Computed values

Task: estimate the HSE06 hybrid DFT result for Cs2LiIrCl6 (space group #225).
Answer: calculated bandgap 2.99 eV

Q: What does HSE06 hybrid DFT give for CdSiP2 (space group #122) (P = 1 GPa)?
A: The calculated bandgap is 2.00 eV.
In experiments on CdSiP2 (I-42d) at ambient pressure, the band gap is 2.2 eV.

Task: estimate the r2SCANh result for RuNO2F6 (space group Cmmm) (at 1.5 GPa).
Answer: calculated bandgap 3.11 eV

Task: estimate the HSE06 hybrid DFT result for LiLa2CuO2Se2 (space group #115) (at the lattice parameters of LiLa2CuO2S2).
Answer: calculated bandgap 3.12 eV

Task: estimate the r2SCAN+rVV10 result for Ta3Cu (space group #123).
Answer: calculated bandgap 0.00 eV

Q: What does DFT (PBEsol) give for Zn3HgS2Se2 (space group R3m)?
A: The calculated bandgap is 0.65 eV.

Task: estimate the LDA (VWN) result for cubic CaGeO3 perovskite (space group Pm-3m).
Answer: calculated bandgap 0.85 eV

Q: What does mBEEF give for CdHg3Se4 (space group Pm-3m)?
A: The calculated bandgap is 0.00 eV.

Q: What does HSE06 hybrid DFT give for SrSbO2Cl (space group #63)?
A: The calculated bandgap is 4.21 eV.

Q: What does OFR2 give for LaZrCo2Si2 (space group P-3m1) (-3% biaxial strain in the (0001) plane, other dimensions held)?
A: The calculated bandgap is 0.00 eV.

Q: What does DD-RSH-CAM give for ordered In0.5Ga0.25Al0.25As0.75P0.25 (space group #8) ((001)-plane biaxial strain: +2%)?
A: The calculated bandgap is 1.13 eV.

Q: What does HISS give for Hf3Pb (space group #221)?
A: The calculated bandgap is 0.00 eV.

Task: estimate the HSE06 hybrid DFT result for CaCuAl (space group #129).
Answer: calculated bandgap 0.00 eV

Q: What does optB86b-vdW give for Pb3GeSSe3 (space group #8)?
A: The calculated bandgap is 0.60 eV.

Q: What does HSE06 hybrid DFT give for CaSeO4 (space group #31)?
A: The calculated bandgap is 5.88 eV.

Task: estimate the r2SCAN+SOC result for NaGeSb (space group #186).
Answer: calculated bandgap 0.18 eV